LaSc2Cu in P4mm by r2SCAN meta-GGA (remark: without LO-TO splitting) => highest phonon wavenumber at q = 0 (without LO–TO splitting) 197 cm⁻¹
Y<sub>2</sub>In<sub>2</sub>GaN<sub>5</sub> in R-3m, (10-10) biaxial strain, ε = -0.75% by DFT (PBEsol) (remark: without LO-TO splitting) => highest phonon wavenumber at q = 0 (without LO–TO splitting) 583 cm⁻¹
GaAlS<sub>3</sub> in R32 by PET-OMAD-S (machine-learned potential) (remark: without LO-TO splitting) => highest phonon wavenumber at q = 0 (without LO–TO splitting) 389 cm⁻¹
KTlI2 in R3m by DFT (PBEsol) (remark: without LO-TO splitting) => highest phonon wavenumber at q = 0 (without LO–TO splitting) 110 cm⁻¹
Lu<sub>2</sub>AuZn in Pm by DFT (PBEsol) (remark: without LO-TO splitting) => highest phonon wavenumber at q = 0 (without LO–TO splitting) 169 cm⁻¹
Li<sub>2</sub>TlI<sub>3</sub> in P-4m2, at 1 GPa by DFT (PBEsol) (remark: without LO-TO splitting) => highest phonon wavenumber at q = 0 (without LO–TO splitting) 383 cm⁻¹
hexagonal diamond Si in P63/mmc, +1.5% biaxial strain in the (10-10) plane by r2SCAN meta-GGA (remark: without LO-TO splitting) => highest phonon wavenumber at q = 0 (without LO–TO splitting) 506 cm⁻¹; vs experiment: unstrained Si (4-layer polytype, P63/mmc): highest zone-centre phonon = 516 cm⁻¹ (powder, Raman at room temperature)
B-type Sc2O3 in C2/m, +1.5% uniaxial strain along [001] by DFT (PBEsol) (remark: without LO-TO splitting) => highest phonon wavenumber at q = 0 (without LO–TO splitting) 669 cm⁻¹; vs experiment: unstrained Sc2O3 (Ia-3): highest zone-centre phonon = 669 cm⁻¹ (powder, Raman)
SrEuIr<sub>4</sub>Ge<sub>4</sub> in Cmmm by HSE06 hybrid DFT (remark: without LO-TO splitting) => highest phonon wavenumber at q = 0 (without LO–TO splitting) 254 cm⁻¹
BaPbSO<sub>6</sub> in P312 by HSE06 hybrid DFT (remark: without LO-TO splitting) => highest phonon wavenumber at q = 0 (without LO–TO splitting) 744 cm⁻¹
CoAsS in Pmn21, +2.4% shear strain between [010] and [001] by DFT (PBEsol) (remark: without LO-TO splitting) => highest phonon wavenumber at q = 0 (without LO–TO splitting) 408 cm⁻¹
ScBr3 in Pm-3m by r2SCAN meta-GGA (remark: without LO-TO splitting) => highest phonon wavenumber at q = 0 (without LO–TO splitting) 167 cm⁻¹